First-principles data

Formula & Symmetry & Case & Functional & Remark & Result & lab value \\
\hline
SnSi$_{4}$C$_{5}$ & Imm2 & +0.5% (001) biaxial strain & GFN1-xTB (tight binding) & doubtful & harmonic mean of the directional hole effective masses 0.822 mₑ & - \\
NiAs & F-43m & - & revPBE & - & formation energy 0.2 eV per atom & NiAs (hexagonal, P63/mmc): formation enthalpy -72 kJ/mol (298 K) \\
KMgNdHg & F-43m & - & PBE & doubtful: the cells may be in different spin or electronic states, so their differences needn't come from the stated change & density of states N(E) averaged over approximately E$_{F}$ ± 0.2 eV 4.973 states/eV per atom; avg. Fermi velocity v$_{F}$ 0.678 10⁵ m/s; near-E$_{F}$ spin polarization 80.49 %; largest single-site spin moment (m$_{max}$) 3.565 μB & - \\
RbOH & Cmcm & - & PET-MAD-S 1.6+D3(BJ) (machine-learned potential) & - & cell volume per atom 16 Å3/atom & - \\
HfPtSe$_{4}$ & P-3m1 & (0001)-plane biaxial strain: -2.25%, cell clamped out of plane & rev-vdW-DF2 & - & density of states N(E) averaged over approximately E$_{F}$ ± 0.2 eV 0.130 states/eV per atom; strain energy E$_{s}$ 12.92 meV atom⁻¹; direction-averaged in-plane stress σ$_{ip}$ (positive for tension) -4.034 GPa & - \\
Be$_{3}$Cd$_{2}$Zn$_{2}$S$_{7}$ & R3m & - & MACE-MPA-0+D3(BJ) (machine-learned potential) & - & lowest optical-branch frequency at the BZ center (negative for an imaginary mode) 29.32 cm-1 & - \\
KLaCrO$_{4}$ & Cmcm & Amm2 chemical order, 78% hetero-pairs & PBE & - & cell volume per atom 13 Å3/atom & - \\
PdRuFe4 & Cmme & - & PBE & - & longest Pd bond length in the first coordination shell 3.066 Å & - \\
TiSn$_{2}$S$_{6}$ & - & 2D sheet, biaxial in-plane strain ε = -0.75% & LDA & - & calculated VBM–CBM gap 0.4 eV & - \\
Zr$_{3}$Nb$_{2}$WN$_{6}$ & Cmmm & same cell size and shape as Ti$_{3}$Nb$_{2}$WN$_{6}$ & r2SCAN & - & density of states N(E) averaged over approximately E$_{F}$ ± 0.4 eV 0.381 states/eV per atom & - \\
Sr$_{2}$MgReO$_{6}$ & Fm-3m & - & PBEsol & - & density of states N(E) averaged over approximately E$_{F}$ ± 0.2 eV 0.398 states/eV per atom; near-E$_{F}$ spin polarization 56.67 %; largest single-site spin moment (m$_{max}$) 0.639 μB & - \\
NaMn$_{4}$V$_{3}$O$_{12}$ & Im-3 & - & PBE+U & - & net magnetic moment μ 1.0 μB/atom & - \\
Fe$_{3}$Pt$_{2}$Pd$_{3}$Ag$_{4}$ & P2/m & - & EAM (force field) & not the ground state & cell volume per atom 15 Å3/atom & - \\
ZrCrN$_{2}$ & P4/mmm & - & PBEsol & - & formation energy -1.2 eV per atom & - \\
AuSbV2O7 & C2 & -1.5% biaxial strain in the (001) plane & PBEsol & - & lattice parameter along the a axis 7.241 Å; b-axis lattice constant 8.592 Å; unit-cell parameter c 5.239 Å; crystallographic density D$_{x}$ 5.560 g/cc; mean nearest-neighbour (NN) spacing 1.764 Å; smallest first-neighbour distance of gold 2.001 Å & - \\
TiNb$_{3}$C$_{2}$N$_{2}$ & R3m & - & PBEsol & - & lattice parameter along the a axis 3.098 Å; unit-cell parameter c 30.38 Å; crystallographic density D$_{x}$ 7.471 g/cc; mean nearest-neighbour (NN) spacing 2.168 Å; smallest first-neighbour distance of nitrogen 2.197 Å; longest N bond length in the first coordination shell 2.245 Å & - \\
Ag$_{3}$Cu$_{3}$Sn$_{2}$ & Pmm2 & -2% (001) biaxial strain & PBEsol & - & density of states N(E) averaged over approximately E$_{F}$ ± 0.2 eV 0.275 states/eV per atom; direction-averaged in-plane stress σ$_{ip}$ (positive for tension) -2.627 GPa & - \\
calcite-type FeCO$_{3}$ & - & - & PBEsol & - & crystallographic density D$_{x}$ 4.096 g/cc; mean nearest-neighbour (NN) spacing 1.457 Å; lattice parameter along the a axis 4.675 Å; unit-cell parameter c 14.89 Å; mean bond length between the Fe site and its 6 nearest neighbours 2.110 Å & density 3.8 g/cm³ (siderite, average for mineral), a = 4.686, c = 15.383 Å (diffraction) \\
BaSr$_{2}$Nb$_{3}$O$_{9}$ & P4/mmm & -1.5% (001) biaxial strain & PET-MAD-S 1.6 (machine-learned potential) & - & strain energy E$_{s}$ 7.619 meV atom⁻¹; direction-averaged in-plane stress σ$_{ip}$ (positive for tension) -6.322 GPa & - \\
Sn2Si4C5Ge & P3m1 & +3.6% biaxial strain in the (10-10) plane, other dimensions held & PBEsol & - & density of states N(E) averaged over approximately E$_{F}$ ± 0.4 eV 0.161 states/eV per atom; strain energy E$_{s}$ 37.28 meV atom⁻¹; direction-averaged in-plane stress σ$_{ip}$ (positive for tension) 11.41 GPa & - \\
Ba3ZrTi2O9 & P4/mmm & +3% biaxial strain in the (100) plane & PBEsol & - & unit-cell parameter c 12.44 Å; crystallographic density D$_{x}$ 5.950 g/cc; mean nearest-neighbour (NN) spacing 2.178 Å; smallest first-neighbour distance of barium 2.812 Å; longest Ba bond length in the first coordination shell 3.042 Å; ε$_{zz}$ (z normal to the (100) plane) -1.670 % & - \\
LiTaO$_{3}$ & R-3c & (0001)-plane biaxial strain: +4.5%, cell clamped out of plane & PBEsol & doubtful & electron effective mass m* 0.55 mₑ & - \\
Mg$_{2}$ZnO$_{3}$ & P-3m1 & (0001)-plane biaxial strain: +2.4%, cell clamped out of plane & LDA & without LO-TO splitting & highest optical phonon frequency at Γ 599 cm-1 & - \\
LiOH & R3m & uniaxially strained by -4.5% along [0001], zero transverse strain & PBEsol & - & lowest optical-branch frequency at the BZ center (negative for an imaginary mode) 382.3 cm-1; mean electronic dielectric constant ε$_{∞}$ 2.670 & - \\